Simulation summary

| formula | symmetry | case | theory | remark | computed band gap [eV] | expt. |
|---|---|---|---|---|---|---|
| ordered Sc₀.₅Ga₀.₅N | R3̄m | - | GW (G₀W₀@HSE06) | - | 2.73 | - |
| NiSb₄Te₇ | P3̄m1 | - | rev-vdW-DF2 | - | 0.00 | - |
| Hf₃V₄N₇ | C2/m | - | HISS | - | 0.00 | - |
| MoSe₂ | P3̄m1 | - | DFT-HSE06 | - | 0.00 | MoSe2 (P63/mmc): band gap = 1.1 eV (n-type) |
| C₂₀H₁₇N₃O₃ | P1 | at 1.5 gigapascals | PBEsol+D3(BJ) | - | 2.67 | - |
| La2PdZnP2O2 | P-4m2 | - | TM | - | 0.00 | - |
| Zn₂SiO₄-II | - | at 2.5 gigapascals | DFT-PBEsol | - | 2.80 | Zn2SiO4 (willemite, R-3) at ambient pressure: band gap = 5.4 eV |
| ZnInGaSe3Te | P1 | -2.4% uniaxial strain along [100] | PBEsol+D3 | - | 0.99 | - |
| ordered Mg₀.₂₅Cd₀.₂₅Hg₀.₅Se | P3m1 | (0001) plane strained biaxially by -1% | optB88-vdW | - | 0.00 | - |
| Ba₂Ca₄TiO₈ | I4/mmm | - | DFT-r2SCAN | - | 3.07 | - |
| Ru₄Co₂PdNi | Amm2 | - | r2SCAN+rVV10 | - | 0.00 | - |
| Ta₂MoSe₂Te₄ | P3m1 | - | vdW-DF-C09 | - | 0.00 | - |
| NbWPtCu | Pmm2 | - | DFT-PBEsol | - | 0.00 | - |
| SrCaSnGeSe4 | P-1 | - | DFT-HSE06 | doubtful: the cells may differ in a second way, such as a distortion that only some of them made, so their differences needn't come from the stated change | 1.36 | - |
| Hf₅MoC₆ | C2/m | - | optB88-vdW | - | 0.00 | - |
| Sr₂NiCuP₂ | P6̄m2 | - | DFT-PBEsol | - | 0.00 | - |
| K₂MnBr₄ | I4/mmm | keeping the Rb₂MnBr₄ lattice | r2SCAN+rVV10 | - | 2.01 | - |
| wolframite-type NiMoO4 | P2/c | -1% biaxial strain in the (001) plane | evGW0@r2SCAN | - | 3.10 | unstrained NiMoO4 (P2/c): band gap = 1.7 eV (polycrystal, 295 K, optical reflectance edge) |
| Co₂AgCuAl₆ | P3m1 | at 3 gigapascals | DFT-HSE06 | - | 0.00 | - |
| MgCoFe₂B | P4/mmm | - | r2SCAN+SOC | - | 0.00 | - |
| TaCoSe₅ | Cmcm | uniaxially strained by +2.25% along [100], zero transverse strain | HISS | - | 0.00 | - |
| C₁₄H₄Se₁₂ | P2₁ | keeping the C₁₄H₄S₁₂ lattice | rev-vdW-DF2 | - | 0.76 | - |
| Pb₇STe₆ | C2/m | (001) plane strained biaxially by -0.5% | DFT-HSE06 | - | 1.00 | - |
| Au₅SnAs₂ | Immm | - | DFT-r2SCAN | - | 0.00 | - |